Simulation summary

According to DFT-r2SCAN, SbAlNP (P3m1) has a V/N of 19.9 Å³/atom.
At the HSEsol level, NiCl2 (P-3m1) shows a net spin moment of 0.67 μB/atom.
Experimentally, unstrained FeB (Pnma) has an ordered moment of 1.1 μB (for Fe, 4 K, magnetisation). At the revPBE level, beta-FeB (Pnma) (-2% (001) biaxial strain) shows a density of electronic states g(E) within roughly 0.2 eV on either side of the Fermi level of 0.803 states/eV per atom, a spin polarisation near the Fermi level of -64.81 % and a largest on-site spin moment of 1.242 μ_B.
As measured, Fe (Im-3m) has a saturation moment per atom of 2.219 μB (bcc, extrapolated to 0 K). According to DFT-PBE, α-Fe has a net spin moment of 2.20 μB/atom.
At the B3LYP level, LaSi2TaO8 (I-4m2) shows a calculated minimum direct band gap of 4.921 eV.
At the DFT-PBE level, Mn3Se2 (P4mm) (sheared by +6.75% between the [100] and [001] axes) shows a net spin moment of 1.16 μB/atom.
As measured, unstrained AlN (P63mc) has a band gap of 6.02 eV (298 K, direct). According to HSE06@PBE, rock salt AlN (sheared by +1.2% between the [001] and [110] axes) has a calculated band gap E_g of 5.89 eV.
At the WC level, BaLi2Se2 (I4/mmm) shows a lowest q = 0 optical phonon frequency ν_opt (minus sign if imaginary) of 72.21 cm-1.
According to DFT (LDA), In2PAs (I-42d) (under uniaxial strain of +1.5% in the [001] direction, other dimensions fixed) has a calculated band gap E_g of 0.00 eV.
At the DFT-PBE level, CoNi4Si10 (I4/mmm) shows a V/N of 13.3 Å³/atom.
In the lab, PbF2 (Fm-3m) shows an electronic permittivity of 2.9 (fluorite, approximate value) and a refractive index of 1.8155 (β, at 404.656 nm, 291.65 K). According to DFT-PBEsol, beta-PbF2 has a direction-averaged optical dielectric constant of 3.340, a n_avg (long-wavelength limit, mean over directions) of 1.828 and a birefringence (n_e − n_o) of 0.000.
According to revPBE+D3, InAlO3 (Cm) has a V/N of 11.3 Å³/atom.
At the MACE-MPA-0 (machine-learned potential) level, Hf2TaNiSi4 (Pm) (remark: without LO-TO splitting) shows a highest phonon wavenumber at q = 0 (without LO–TO splitting) of 406 cm-1.
According to DFT (LDA), GeWO5 (Pmma) (+0.5% uniaxial strain along [100]) has a ΔE vs. the undeformed cell of 0.250 meV atom⁻¹ and a uniaxial normal stress (compression negative) of 1.501 GPa.
According to DFT-PBE, Zn3Ga2O6 (R3m) (sheared by +3% between the [11-20] and [1-100] axes) has an average electron effective mass of 0.17 m_0.
At the r2SCAN+rVV10 level, ScLaBiRuO6 (R3) shows a net spin moment of 0.10 μB/atom.